{"compound": "FrCdCl3", "space_group": "Pm-3m, No. 221", "method": "PBEsol+D3(BJ)+SOC", "mean atomic volume [A^3/atom]": 27.5}
{"compound": "Co7Cu", "space_group": "Fm-3m", "method": "DFT (r2SCAN)", "lowest zone-center optical phonon frequency (negative if imaginary) [1/cm]": 127.9}
{"compound": "GaN", "space_group": "P4_2/mnm, No. 136", "method": "DFT (r2SCAN)", "E − E_WZ [meV/atom]": 55.87}
{"compound": "Al2In2PAs3", "space_group": "C2/m, No. 12", "system": "+3.6% (001) biaxial strain", "method": "DFT (r2SCAN)", "DOS near E_F (about ±0.2 eV) [states/eV per atom]": 0.385, "E_strained − E_unstrained [meV/atom]": 22.27, "average in-plane stress (tensile positive) [GPa]": 4.770}
{"compound": "cinnabar (HgS)", "space_group": "P3221", "method": "M08-SO", "theoretical VBM–CBM gap [eV]": 4.26, "observed": "band gap = 2.1 eV (red HgS)"}
{"compound": "TiGe2", "space_group": "I4/mmm, No. 139", "system": "using the MoGe2 cell parameters", "method": "rMS-RPBEl", "DOS near E_F (about ±0.2 eV) [states/eV per atom]": 0.837, "mean magnitude of the group velocity on the Fermi surface [10⁵ m/s]": 4.517}
{"compound": "Sn2Pb2S2TeSe", "space_group": "Pm", "system": "+1.2% uniaxial strain along [100]", "method": "rVV10", "mean atomic volume [A^3/atom]": 30.1}
{"compound": "ZrGaIn2", "space_group": "I4/mmm", "method": "PET-OMAD-S (machine-learned potential)", "remark": "without LO-TO splitting", "highest Γ-point phonon frequency [1/cm]": 186}
{"compound": "Ca3Ag2", "space_group": "P-3m1, No. 164", "method": "DFT (r2SCAN)", "theoretical VBM–CBM gap [eV]": 0.00}
{"compound": "K2SiH6", "space_group": "Fm-3m", "method": "DFT (PBEsol)", "remark": "without LO-TO splitting", "highest Γ-point phonon frequency [1/cm]": 1748, "observed": "highest zone-centre phonon = 1739 cm⁻¹ (powder, Raman)"}
{"compound": "ZrS2", "space_group": "R-3m, No. 166", "system": "+1% (0001) biaxial strain", "method": "r2SCAN+D3(BJ)", "theoretical minimum direct energy gap [eV]": 1.754}
{"compound": "WMoO6", "space_group": "R3m, No. 160", "system": "+2% uniaxial deformation along [0001]", "method": "mBEEF", "mean atomic volume [A^3/atom]": 14.3}
{"compound": "LiNaZnS2", "space_group": "C2/c, No. 15", "method": "DFT (r2SCAN)", "mean atomic volume [A^3/atom]": 21.8}
{"compound": "LaNiGa", "space_group": "P4/nmm, No. 129", "method": "hybrid DFT (HSE06)", "theoretical VBM–CBM gap [eV]": 0.00}
{"compound": "α-MoB", "system": "-0.8% (100) biaxial strain", "method": "DFT (PBEsol)", "mean atomic volume [A^3/atom]": 10.1, "observed": "unstrained MoB (I41/amd): volume = 10.23 Å³/atom (diffraction)"}
{"compound": "Hf2GaC", "space_group": "P6_3/mmc, No. 194", "method": "r2SCAN+SOC", "ΔH_f [eV per atom]": -0.87}